Computed values

Calculations on a thin film exposing the (010) face of HfSnO₄ (film thickness ca. 10 Å, Miller indices {110} referred to the underlying tetragonal lattice) with DFT-PBEsol yield a lattice parameter a of 3.199 Å, a unit cell dimension b of 6.785 Å, a mean NN distance of 2.022 Å and a distance between the outermost atomic planes of 9.512 Å. Calculations on TiPdSi₂ [No. 31] with DFT-PBE yield a lattice parameter a of 3.916 Å, a unit cell dimension b of 5.865 Å, a c lattice constant of 5.083 Å, a density of 5.987 g/cc, a mean NN distance of 2.549 Å and a minimum distance between any two atoms of 2.527 Å. With DFT-r2SCAN, we obtain for diamond cubic silicon [No. 227] a lattice parameter a of 5.440 Å, a density of 2.318 g/cc, a mean NN distance of 2.355 Å and a Si–neighbour distance averaged over the 4 closest atoms of 2.355 Å. When it is measured, a = 5.431 Å (cubic (FCC lattice)) and the density is 2.33 g/cm³ (bulk). With DFT-PBEsol, we obtain for YSc2N3 [I4/mmm] a lattice parameter a of 3.274 Å and a c lattice constant of 13.79 Å. With DFT-r2SCAN, we obtain for GaAl5Sb6 [P3m1] a lattice parameter a of 4.367 Å and a c lattice constant of 21.39 Å. Calculations on PdSeS [Pca21] with DFT-PBEsol yield a lattice parameter a of 5.720 Å, a unit cell dimension b of 5.629 Å, a c lattice constant of 7.373 Å, a density of 6.083 g/cc, a mean NN distance of 2.278 Å and a minimum distance between any two atoms of 2.252 Å. Calculations on Zr₃WRu₂Si₃ [No. 38] with DFT-PBE yield a lattice parameter a of 3.537 Å, a unit cell dimension b of 11.89 Å, a c lattice constant of 6.970 Å, a density of 8.431 g/cc, a mean NN distance of 2.590 Å and a minimum distance between any two atoms of 2.443 Å. With DFT-r2SCAN, we obtain for lithium vanadium oxyfluoride [No. 12] a lattice parameter a of 9.870 Å, a unit cell dimension b of 2.776 Å, a c lattice constant of 8.187 Å, a density of 3.873 g/cc, a mean NN distance of 1.984 Å and a lattice parameter β (conventional cell) of 117.7 deg. Calculations on anti-ThCr2Si2-type Gd₂BiO₂ with DFT-PBEsol yield a lattice parameter a of 3.873 Å, a c lattice constant of 13.49 Å, a density of 9.117 g/cc, a mean NN distance of 2.503 Å and a minimum distance between any two atoms of 2.245 Å. When it is measured, a = 3.918 Å (powder). Calculations on Fe substituting for Co in CoPtSi4 [P4/mmm] (1 in 4) with DFT-PBEsol yield a lattice parameter a of 3.818 Å, a c lattice constant of 5.794 Å, a mean distance between the dopant and its 8 nearest neighbours of 2.300 Å and a change in cell volume per atom of 0.072 %. Calculations on a Zr atom occupying a Hf lattice site in HfTi₂NbN₄ [No. 12] (doped with 25% zirconium) with DFT-r2SCAN (remark: doubtful: the cells may differ in a second way, such as a distortion that only some of them made, so their differences needn't come from the stated change) yield a lattice parameter a of 10.26 Å, a unit cell dimension b of 3.066 Å, a c lattice constant of 5.384 Å and a change in cell volume per atom of 0.367 %. With PBE+D3(BJ), we obtain for MoSSe [P3m1] a lattice parameter a of 3.210 Å, a c lattice constant of 24.77 Å, a density of 6.219 g/cc, a mean NN distance of 2.444 Å and an average layer-to-layer distance of 6.192 Å. When MoSSe (P3m1) is measured, a = 3.25 Å (film, 1 layer, 13 K, STM height profile). With PBE+D3(BJ), we obtain for mitrofanovite Pt₃Te₄ a lattice parameter a of 4.002 Å and a c lattice constant of 34.82 Å. Experimentally, Pt3Te4 (R-3m) has a = 3.988, c = 35.39 Å (rhombohedral, hexagonal axes). With DFT-r2SCAN, we obtain for P substituting for Ge in SiGe [P-6m2] (4.17% P) a lattice parameter a of 3.898 Å, a c lattice constant of 6.445 Å, a mean distance between the dopant and its 4 nearest neighbours of 2.370 Å and a change in cell volume per atom of -0.534 %. With DFT-PBEsol, we obtain for a Bi substitutional in gray arsenic [No. 166] (substitution level 1/32) a lattice parameter a of 3.809 Å, a c lattice constant of 10.24 Å, a mean distance between the dopant and its 3 nearest neighbours of 2.758 Å and a change in cell volume per atom of 2.408 %. Calculations on a Ta atom occupying a Nb lattice site in NbSiC₂ [No. 156] (substitution level 1/9) with DFT-PBEsol yield a lattice parameter a of 3.195 Å, a c lattice constant of 5.500 Å, a mean distance between the dopant and its 4 nearest neighbours of 2.068 Å and a change in cell volume per atom of 0.017 %. With DFT-PBEsol, we obtain for an As atom occupying a Si lattice site (site 2 of 3) in Ir₄GeSi₃ [No. 26] (doped with 16.7% arsenic) (remark: doubtful) a lattice parameter a of 3.475 Å and a unit cell dimension b of 12.30 Å. Calculations on ZrGeSb [No. 129] with DFT-PBEsol yield a lattice parameter a of 3.787 Å, a c lattice constant of 8.608 Å, a density of 7.683 g/cc, a mean NN distance of 2.826 Å and a minimum distance between any two atoms of 2.678 Å. Calculations on titanium [No. 65] (+3% biaxial strain in the (101̄0) plane) with DFT-PBE yield a lattice parameter a of 4.717 Å, a unit cell dimension b of 7.774 Å and a c lattice constant of 2.916 Å. Calculations on a thin film exposing the (110) face of LiRuGa₂ (≈11-Å-thick layer) with DFT-PBE yield a lattice parameter a of 4.292 Å, a unit cell dimension b of 6.070 Å, a mean NN distance of 2.578 Å and a distance between the outermost atomic planes of 8.965 Å. Calculations on a Si atom occupying an As lattice site (6-fold site) in niobium diarsenide [No. 12] (doped with 4.17% silicon) with DFT-PBEsol yield a lattice parameter a of 9.325 Å, a unit cell dimension b of 3.344 Å, a c lattice constant of 7.780 Å, a mean distance between the dopant and its 6 nearest neighbours of 2.633 Å and a change in cell volume per atom of -0.381 %. Calculations on a sheet of Al2SeS with DFT-PBEsol yield a lattice parameter a of 3.629 Å, a unit cell dimension b of 6.277 Å and a distance between the outermost atomic planes of 5.022 Å. Calculations on a Cl atom occupying a S lattice site (6-fold site) in CsSbS₂ [No. 14] (doped with 6.25% chlorine) with DFT-PBE yield a lattice parameter a of 8.063 Å, a unit cell dimension b of 9.867 Å, a c lattice constant of 7.334 Å, a mean distance between the dopant and its 2 nearest neighbours of 3.239 Å and a change in cell volume per atom of 1.737 %. Calculations on PbZnS₂ [No. 8] with DFT-PBEsol yield a lattice parameter a of 12.89 Å, a unit cell dimension b of 3.748 Å, a c lattice constant of 4.022 Å, a density of 5.768 g/cc, a mean NN distance of 2.408 Å and a lattice parameter β (conventional cell) of 93.85 deg.